monoclinic SnGeBi4Se8 [Cm], nanosheet, 1 layer | HSEsol | calculated band-gap energy: 0.23 eV
hexagonal BN [P-6m2], nanosheet, 1 layer | HSE06 | calculated band-gap energy: 5.64 eV [lab value: BN (P-6m2): optical gap 6.1 eV (film, 1 layer, 10 K, deep-UV reflectance and photoluminescence)]
orthorhombic ZnSiN2 [Pna21], (100) surface, 5.2 Å film | r2SCAN | calculated band-gap energy: 2.61 eV
TaWMo2S8 [Cm], sheet, 1 layer | LDA | calculated band-gap energy: 0.00 eV
tetragonal K2PtH4(100) surface [I4/mmm], 5.7 Å film | HSE06@PBE | calculated band-gap energy: 4.24 eV
orthorhombic PbSnS2 [Amm2] | PBEsol | calculated band-gap energy: 0.46 eV [lab value: PbSnS2 (Pnma): optical gap 1.05 eV]
orthorhombic TiSiO4 [Cmmm] | HSE03 | calculated band-gap energy: 2.32 eV
orthorhombic In2AlP3(100) surface [Imm2], 8.1 Å film | HSE06@PBE | calculated band-gap energy: 2.10 eV
triclinic Ga4Sc3AlO12 [P1] | r2SCAN+rVV10 | calculated band-gap energy: 3.84 eV
monoclinic ordered W0.25Mo0.75S2 [Cm], nanosheet, 2 layers | HSE06@PBE | calculated band-gap energy: 1.74 eV
B3 MgTe(110) surface, 4.6 Å film | PBE | calculated band-gap energy: 2.90 eV [lab value: bulk MgTe (F-43m): band gap 3.5 eV (quoted in the Experimental column of Table 1)]
rhombohedral InAlO3(11-20) surface [R3m], 8.2 Å film | HSEsol | calculated band-gap energy: 2.87 eV
hexagonal ordered Rb0.5K0.5Sr3 [P-6m2] | r2SCAN+D4 | calculated band-gap energy: 0.00 eV
hexagonal MgB2(11-20) surface, 7.6 Å film | vdW-DF-cx | calculated band-gap energy: 0.00 eV [lab value: bulk MgB2 (P6/mmm): band gap 0 eV (a metal, no gap)]
Hf4Zr2Ni3Pt3Ge6 [Pmm2] | LDA | calculated band-gap energy: 0.38 eV
rhombohedral Li2NbBiO6 [R-3] | HSE06@PBE | calculated band-gap energy: 2.55 eV